Simulation summary

We ran r2SCAN on monoclinic PrGaSe2 (space group Pm, No. 6) and found that its mean atomic volume is 24.0 Å3/atom.

We ran LDA on monoclinic InAl3N3Sb (space group Pm, No. 6) and found that its mean atomic volume is 15.7 Å3/atom.

When rhombohedral NaO3At (space group R3c, No. 161) is calculated with HSE06, the mean atomic volume is 15.2 Å3/atom.

We ran r²SCAN+rVV10 on ZrRuFeSn (space group F-43m) (+1.6% uniaxial strain along [110]) and found that its mean atomic volume is 15.9 Å3/atom.

We ran PET-OMat-S (machine-learned potential) on tetragonal BaCu2O4 (space group I41/a, No. 88) and found that its mean atomic volume is 13.8 Å3/atom.

When rhombohedral V3Mo3Ni2 (space group R32, No. 155) is calculated with PET-OMat-S (machine-learned potential), the mean atomic volume is 13.6 Å3/atom.

When CdI2-type HfS2 is calculated with r²SCAN+D3(BJ), the mean atomic volume is 22.4 Å3/atom.

When monoclinic HfSiGe2O8 (space group C2/m, No. 12) is calculated with PET-OMAD-S (machine-learned potential), the mean atomic volume is 9.7 Å3/atom.

When K2CdSnS4 (space group C2) is calculated with r2SCAN, the mean atomic volume is 28.7 Å3/atom.

We ran SOGGA on trigonal Cd2Hg4STe5 (space group P3m1, No. 156) and found that its mean atomic volume is 32.4 Å3/atom.

When Zn5Se2Te3 (space group R3m) is calculated with PBEsol, the mean atomic volume is 25.6 Å3/atom.

When tetragonal LaIn3 (space group I4/mmm, No. 139) is calculated with PBEsol, the mean atomic volume is 26.6 Å3/atom.

We ran r2SCAN on CaHfF6 (space group Fm-3m) and found that its mean atomic volume is 19.1 Å3/atom.

We ran SevenNet-l3i5 (machine-learned potential) on Ru2Al (space group P-3m1) (remark: not the ground state) and found that its mean atomic volume is 13.9 Å3/atom.

When tetragonal ZnIn2SnN4 (space group I-42m, No. 121) is calculated with SOGGA, the mean atomic volume is 14.3 Å3/atom.

We ran r²SCAN+D3(BJ) on SiSSe (space group Ima2) (-1% biaxial strain in the (010) plane) and found that its mean atomic volume is 26.2 Å3/atom.

When monoclinic ScBiS3 (space group P21/m, No. 11) is calculated with HSE06, the mean atomic volume is 26.1 Å3/atom.

We ran r2SCAN on cubic Li2PtH6 (space group Fm-3m, No. 225) (+1.2% biaxial strain parallel to (001)) and found that its mean atomic volume is 8.5 Å3/atom.

When SrTiF6 (space group Fm-3m) is calculated with SevenNet-0 (machine-learned potential), the mean atomic volume is 20.1 Å3/atom.

When monoclinic NaO2Cl (space group C2/c, No. 15) ([001] axis strained uniaxially by -0.5%) is calculated with MACE-MPA-0 (machine-learned potential), the mean atomic volume is 15.9 Å3/atom.

Measurements on unstrained Ag2O3 (Fdd2) find a volume of 12.36 Å³/atom (diffraction). We ran r²SCAN0 on orthorhombic Ag2O3 (space group Fdd2, No. 43) (-1% biaxial strain parallel to (100)) and found that its mean atomic volume is 12.1 Å3/atom.

When tetragonal MgZnGeS4 (space group I-4, No. 82) ([110] axis strained uniaxially by -1.2%) is calculated with PBEsol, the mean atomic volume is 21.1 Å3/atom.

When unstrained Pt3Ag (Pm-3m) is measured, the volume is 14.83 Å³/atom (diffraction). When L12 Pt3Ag (space group Pm-3m, No. 221) ([001] axis strained uniaxially by -0.8%) is calculated with r2SCAN, the mean atomic volume is 15.6 Å3/atom.

We ran PBEsol on orthorhombic Ga2Te3 (space group Imm2, No. 44) and found that its mean atomic volume is 30.4 Å3/atom.

When rhombohedral Ta2CoIr3 (space group R-3m, No. 166) is calculated with AM05, the mean atomic volume is 14.7 Å3/atom.

We ran TM on Cd3TiRh4 (space group P4/mmm) and found that its mean atomic volume is 15.7 Å3/atom.

As measured, Bi2S3 (Pnma) has a volume of 25.36 Å³/atom (diffraction). We ran rVV10 on stibnite-type Bi2S3 and found that its mean atomic volume is 26.0 Å3/atom.

We ran SevenNet-l3i5 (machine-learned potential) on rhombohedral CsClF6 (space group R-3, No. 148) (-1.6% biaxial strain parallel to (0001)) and found that its mean atomic volume is 18.3 Å3/atom.

We ran MACE-MPA-0 (machine-learned potential) on rhombohedral KNbS3 (space group R-3, No. 148) and found that its mean atomic volume is 26.9 Å3/atom.

We ran PBEsol on VFeF6 (space group R-3) (-2% biaxial strain in the (0001) plane) and found that its mean atomic volume is 13.2 Å3/atom.

We ran PET-OMAD-S (machine-learned potential) on CaIr2SiPb (space group I4mm) and found that its mean atomic volume is 19.6 Å3/atom.

We ran r²SCAN+rVV10 on cubic MgZrCu4 (space group F-43m, No. 216) and found that its mean atomic volume is 14.2 Å3/atom.